- BaAl₂Te₄ in #125: r²SCAN volume 36.0 Å³ per atom [lab value: volume = 34.77 Å³/atom (diffraction)]
- Ga₁₁CrSe₃₀ in #1: r²SCAN+rVV10 formation energy -0.46 eV per atom